Simulation summary

CdHgSSe in R3m (under 1 GPa) was studied in DFT-PBEsol, where its calculated E_g equals 0.00 eV. Within DFT-PBE, SnGe7Si4 in Cm (-2.25% biaxial strain in (010), no Poisson relaxation) is found to have a mean biaxial stress (tension positive) of -4.215 GPa. Within SevenNet-l3i5 (machine-learned potential), HfW2MoN4 in P-6m2 (+1.5% [0001] uniaxial strain) is found to have a strain-induced change in total energy of 4.067 meV atom⁻¹ and an axial stress under uniaxial loading (tensile positive) of 8.158 GPa. Within rVV10, CdNiCl4 in C2/m (+1.2% [010] uniaxial strain) is found to have a longest center-to-vertex distance in the Cl coordination polyhedron of 2.656 angstrom and an average transverse strain of -0.349 %. cubic Laves phase CaAl2 (under 1 GPa) was studied in LAK, where its volume equals 20.8 Å³/atom. Experiment gives CaAl2 (Fd-3m) at ambient pressure a volume of 21.49 Å³/atom (diffraction). VNbC2 in R-3m was studied in r²SCAN+rVV10, where its electronic density of states near the Fermi level (within about 0.2 eV) equals 0.411 states/eV per atom and its ⟨v_F⟩ equals 5.016 10⁵ m/s. Within PET-OMAD-S (machine-learned potential), SnSi3O8 in C2/m is found to have a volume of 8.8 Å³/atom. Within DFT-r2SCAN, Zr2WSiO8 in R3m (+2.25% [0001] uniaxial strain) (remark: doubtful: the average over energy may be far from the value at the Fermi level itself, and can even change the other way) is found to have an electronic density of states near the Fermi level (within about 0.4 eV) of 0.337 states/eV per atom.